Calculated properties

compound; space group; system; method; remark; result; measured
CrCa3N3; Cmcm; (001)-oriented surface, 12.5 Å film; PET-OMat-S (machine-learned potential); -; γ_surf 0.58 J/m2; -
NiCu5Al6; Cmmm; -; AM05; -; electronic density of states near the Fermi level (within about 0.4 eV) 0.234 states/eV per atom; -
SnAuCu; F-43m; (110)-oriented surface, 8.6 Å film; r²SCAN+SOC; -; γ_surf 0.84 J/m2; -
Co3Nb; Pmmn; -; DFT-PBEsol; -; mean atomic volume 11.7 Å³ per atom; -
Ta2VO6; P42/mnm; -; DFT-PBEsol; "not the ground state; doubtful: the moment doesn't fit the electron count, so bands are partly filled on this k-mesh"; largest local magnetic moment (spin contribution) 1.951 μB; -
Ni3Pd3Co4; Cm; point defect Cu_{Ni} (next to 5 Co, 4 Ni and 3 Pd), 1 in 9; DFT-PBEsol; -; "electronic density of states near the Fermi level (within about 0.4 eV) 1.133 states/eV per atom; spin polarisation in the vicinity of the Fermi level -69.42 %; net spin magnetization integrated over the cell 29.86 μB; largest local magnetic moment (spin contribution) 1.898 μB"; -
PbSrSe2; R-3m; point defect Cu_{i}^{0}, 28-atom cell, from the pure elements; DFT-r2SCAN; -; formation enthalpy 2.28 eV; -
X1-LSO; -; point defect Nb_{Lu} (site 2 of 2), 1 in 8; DFT-HSE06; -; "calculated widest band gap in the vicinity of the Fermi level 3.082 eV; calculated energy of the lowest unoccupied state relative to the highest occupied state 2.762 eV; net spin magnetization integrated over the cell 2 μB"; undoped Lu2SiO5 (C2/c): optical gap = 6.6 eV (8 K)
Al2GaInN4; I-42m; point defect Ga_{N}^{0}, 40-atom cell; DFT-HSE06; -; "average outward relaxation of the first-neighbor shell around the defect 0.254 Å; max. displacement of host atoms 0.584 Å"; -
Co2HfSiGe; Cmcm; -; HISS+SOC; -; calculated electronic band gap 0.00 eV; -
SnPdMgLi; F-43m; (110)-oriented surface, 4.5 Å film; DFT (LDA); -; electronic density of states near the Fermi level (within about 0.2 eV) 0.451 states/eV per atom; -
PbYb; P4/mmm; -; r²SCAN+SOC; doubtful; "electronic density of states near the Fermi level (within about 0.2 eV) 3.519 states/eV per atom; mean Fermi velocity ⟨vF⟩ 1.053 10⁵ m/s"; -
ilmenite-type calcium stannate; -; (10-11)-oriented surface, 13.6 Å film; r²SCAN+rVV10+SOC; -; EA 2.55 eV; -
Hf3TaFe4; P4/mmm; -; DFT-PBEsol; -; mean atomic volume 14.6 Å³ per atom; -
delafossite CuInO2; R-3m; Ti substituting for Cu, 1 in 7; AM05; doubtful: the moment doesn't fit the electron count, so bands are partly filled on this k-mesh; "net spin magnetization integrated over the cell 1.889 μB; largest local magnetic moment (spin contribution) 1.489 μB"; -
VMnCsCl6; P312; -; WC; doubtful: it includes the strain energy of another functional's geometry; formation energy -1.53 eV per atom; -
PdTiZr2Te8; -; point defect Ti_{Zr}^{0} (site 2 of 2) in a sheet, 36-atom cell, from the pure elements; r²SCAN+D3(BJ); -; formation enthalpy 0.71 eV; -
V8Se3S; I4mm; -; rev-vdW-DF2; -; mean atomic volume 15.4 Å³ per atom; -
HfTaSi; P4/nmm; (100) surface, 9.5 Å film; DFT-r2SCAN; -; electronic density of states near the Fermi level (within about 0.2 eV) 0.774 states/eV per atom; -
LaO3; Cmcm; (001)-oriented surface, 10.4 Å film; DFT-HSE06; doubtful: the cell's symmetry or starting geometry may have kept it from a lower structure; WF 5.30 eV; -
Al3CuRuCo; I4/mmm; -; PET-OMat-S (machine-learned potential); -; mean atomic volume 12.8 Å³ per atom; -
IrAg2F6; P-31m; point defect V_{F}^{0}, 27-atom cell; DFT-r2SCAN; doubtful; electronic density of states near the Fermi level (within about 0.4 eV) 0.292 states/eV per atom; -
Ga4As3Sb; Pmm2; point defect V_{As}^{0} (site 2 of 2), 32-atom cell, from the pure elements; MACE-MPA-0+D3(BJ) (machine-learned potential); -; formation enthalpy 2.29 eV; -
Cd2SPo; I-42d; -; TPSS; -; calculated energy of the lowest unoccupied state relative to the highest occupied state 0.142 eV; -
YScN2; R-3m; neutral Y vacancy, 28-atom cell, from the pure elements; DFT-HSE06; doubtful: it includes the strain energy of another functional's geometry; formation enthalpy 10.00 eV; -
InGa4P3NSb; Cm; -; DFT-PBEsol; -; formation energy -0.19 eV per atom; -
TlCaTeI; R3m; -; DFT (LDA); -; mean atomic volume 34.3 Å³ per atom; -
nickel(II) telluride; R3m; (11-20)-oriented surface, 20.7 Å film; DFT-HSE06; -; electronic density of states near the Fermi level (within about 0.2 eV) 0.284 states/eV per atom; -
OsRuP4; P2/m; -; DFT-HSE06; -; calculated electronic band gap 1.18 eV; -
Al5In6GeP10Sb2; P3m1; middle pair; DFT-r2SCAN; doubtful: the reference from which the result counts may be unsound; defect pairing energy (negative when pairing is favourable) 0.132 eV; -
Ni2SrBaO6; P-6m2; -; HISS+SOC; -; mean atomic volume 12.4 Å³ per atom; -
FePt2Ni; I-4m2; -; DFT-r2SCAN; -; "electronic density of states near the Fermi level (within about 0.2 eV) 0.770 states/eV per atom; mean Fermi velocity ⟨vF⟩ 3.183 10⁵ m/s; spin polarisation in the vicinity of the Fermi level -56.87 %; largest local magnetic moment (spin contribution) 3.394 μB"; -